Simulation summary

According to r2SCAN+rVV10, InCa(321) surface in Pm-3m, No. 221 (remark: perhaps lowered by a distortion) has an E_surf of 0.86 J m⁻². At the r2SCAN level, Tm3Sb in P42/n, No. 86 shows a modulus of rigidity (G) of 34 GPa and an E of 87 GPa. According to r2SCAN, YGe2 in Cmmm, No. 65 has a bulk modulus K of 76 GPa. At the r2SCAN+rVV10 level, AlMg2AgSe4 in I-42m, No. 121 shows an atomic volume of 25.2 Å^3/atom. According to Boltzmann equation in r2SCAN, with Hg's mass set to 112.4, CdHgMg2Se4 in I-42m, No. 121 (temperature: 300, mass of: Hg, mass: 112.4) has an average lattice thermal conductivity at 300 K (BTE, r2SCAN) with the atomic mass of one element changed of 2.88 W/(m·K), a largest principal value of the r2SCAN BTE lattice thermal conductivity tensor at 300 K with the mass of one element artificially altered of 3.24 W/(m·K), a lowest directional κ_L at 300 K (r2SCAN, phonon BTE, mass of one element altered) of 2.16 W/(m·K), a κ_L,max/κ_L,min at 300 K (r²SCAN, BTE, mass of one element modified) of 1.50, an isotopically pure average lattice thermal conductivity at 300 K (r2SCAN, BTE, one element's mass changed) of 2.92 W/(m·K) and an average frequency-normalised phonon broadening at 300 K from Boltzmann transport in r2SCAN with a modified mass for one element of 2.11 %. At the r2SCAN+rVV10 level, SnZnCuAgTe4 in I-4, No. 82 shows a κ-weighted median phonon MFP (r2SCAN, BTE, 300 K) of 103.8 nm and a 4-phonon to total scattering rate ratio for heat-carrying modes (phonon BTE, r2SCAN, 300 K) of 21.0 %. At the DD-r2SCANH with spin-orbit coupling level, GaLa3Se6 in Cmc21, No. 36 shows an excess of the smallest direct bandgap over the fundamental bandgap at the DD-r2SCANH level of 0.01 eV. At the r2SCAN+rVV10 level, Mo2RuSe4 in P-1, No. 2 (temperature: 780, grain: 50) shows a κ_L along c at 780 K (r2SCAN-BTE) of 3.44 W/(m·K). At the r2SCAN level, GaK3Te3 in P21/c, No. 14 shows a bulk modulus K of 15 GPa. According to HSE06, Lu2ZrO5 in Cmcm has a calculated direct band gap of 5.97 eV. According to r2SCAN, HgTmO(102) surface in P4/nmm, No. 129 has a workfunction of 3.29 eV. According to HSE06, double perovskite NbLuBa2O6 has a calculated direct band gap of 4.53 eV and a calculated E_g (with SOC) of 4.50 eV. According to r2SCAN, Ni3Hf3Sb4(111) surface in I-43d, No. 220 (no spin) (remark: may be polar) has an E_surf of 1.48 J m⁻². At the HSE06 level, Ru2Ge3 in Pbcn shows a calculated band-gap energy of 0.86 eV. Experimentally, Ru2Ge3 (Pbcn) has a band gap of 0.52 eV (low-temperature, thermal gap). According to revTPSS, L12 Pt3Sc has an E_form of -1.04 eV atom⁻¹. When Pt3Sc (Pm-3m) is measured, the formation enthalpy is -380 kJ/mol, or -0.98 eV/atom. At the r2SCAN level, D03 GaFe3 shows a ρ_calc of 8.10 g/cc, an energy relative to competing phases of 65 meV atom⁻¹, an E_coh of 4.27 eV atom⁻¹ and a DOS at E_F of 1.19 per eV per atom.